DFT results

Q: What does PBE0 give for KAg2PS4 (I-42m) (on the lattice of KAg2SbS4)?
A: The calculated Eg (direct) is 3.435 eV.

Task: estimate the DFT (PBEsol) result for Mn2O6TiZr (R3, No. 146) (uniaxial strain ε = +1% along [1-100]).
Answer: calculated Eg (direct) 1.427 eV

Q: What does GW (G0W0@PBE) give for cubic O2Zr (Fm-3m, No. 225) (at p = 6 GPa)?
A: The calculated Eg (direct) is 5.237 eV.
As measured, O2Zr (monoclinic, P21/c) at ambient pressure has a smallest direct gap of 5.3 eV (electron energy loss spectroscopy).

Q: What does DFT (PBE) give for ordered Ge0.5Si0.5O2 (Cmmm, No. 65) (ε = +3% along [010], all other strain components zero)?
A: The calculated Eg (direct) is 2.342 eV.

Task: estimate the PW91 result for rock-salt CaSe (at p = 0.5 GPa).
Answer: calculated Eg (direct) 3.002 eV
Measurements on CaSe (NaCl type, Fm-3m) at ambient pressure find a smallest direct gap of 4.9 eV (single crystal, 2 K, direct gap at X point).

Q: What does HSEsol give for wurtzite MgO (P63mc, No. 186)?
A: The calculated Eg (direct) is 4.990 eV.
When MgO (rock salt, Fm-3m) is measured, the band gap is 7.83 eV.

Q: What does HSE06+D3(BJ) give for CdZnSeTe (P3m1) (-4.5% uniaxial strain along [1-100])?
A: The calculated Eg (direct) is 1.391 eV.

Task: estimate the DFT (PBEsol) result for Cl3Y (Pm-3m, No. 221).
Answer: calculated Eg (direct) 4.413 eV

Task: estimate the GW (G0W0@PBE) result for orthorhombic FeSe2 (+2% biaxial strain parallel to (010)).
Answer: calculated Eg (direct) 0.726 eV

Q: What does HSE06@PBE give for NbO5Ta (P21/m, No. 11)?
A: The calculated Eg (direct) is 4.780 eV.

Q: What does HSE06@PBE give for AuGaGeSe4 (I-4, No. 82) (sheared by +2.25% between the [001] and [100] axes)?
A: The calculated Eg (direct) is 1.231 eV.

Task: estimate the PBE0@PBE result for AsCa3Cl3 (Pm-3m, No. 221).
Answer: calculated Eg (direct) 3.543 eV

Q: What does DFT (PBE) give for ordered In0.5Al0.5P (P3m1, No. 156) (-0.5% biaxial strain parallel to (0001))?
A: The calculated Eg (direct) is 1.315 eV.
Experimentally, In0.5Al0.5P (alloy, F-43m) has a smallest direct gap of 2.61 eV (film, 6e+17 carriers per cm³, p-type cladding layer in laser structure, photoreflectance).

Q: What does DFT (PBE) give for α-alane (AlH3)?
A: The calculated Eg (direct) is 2.276 eV.
Measurements on it find an optical gap of 3.72 eV (powder, UV-vis diffuse reflectance absorption edge).

Task: estimate the DFT (PBEsol) result for ordered Ge0.5Si0.5C (P63mc, No. 186).
Answer: calculated Eg (direct) 3.134 eV

Q: What does GW (G0W0@PBE) give for wurtzite SiGe (P63mc) (+2% biaxial strain in the (0001) plane)?
A: The calculated Eg (direct) is 0.702 eV.

Q: What does GFN1-xTB (tight binding) give for MoSe7TeW3 (P3m1, No. 156) (ε = +3% along [1-100], all other strain components zero)?
A: The calculated Eg (direct) is 1.114 eV.

Q: What does hybrid DFT (HSE06) give for ordered Ge0.4Si0.6 (R-3m, No. 166)?
A: The calculated Eg (direct) is 1.566 eV.

Q: What does PBE0 give for AlBSb2 (P-4m2, No. 115)?
A: The calculated Eg (direct) is 1.263 eV.

Q: What does HSE06@PBE give for MgSe3Zn2 (Imm2, No. 44) (ε = +4.5% along [001], all other strain components zero)?
A: The calculated Eg (direct) is 2.407 eV.

Task: estimate the HSE03 result for CuInSSe (Pmm2, No. 25).
Answer: calculated Eg (direct) 0.730 eV
Experiment gives CuInSSe (I-42d) a band gap of 1.25 eV (powder, diffuse reflectance).

Q: What does hybrid DFT (HSE06) give for MgO3Ti (C2/m, No. 12) (+4.5% biaxial strain parallel to (001))?
A: The calculated Eg (direct) is 4.649 eV.
In the lab, unstrained MgO3Ti (geikielite, R-3) shows a band gap of 3.7 eV.

Q: What does hybrid DFT (HSE06) give for AlO3Sc (R3m, No. 160)?
A: The calculated Eg (direct) is 4.894 eV.

Task: estimate the PBE0 result for cubic perovskite YAlO3 (Pm-3m).
Answer: calculated Eg (direct) 5.785 eV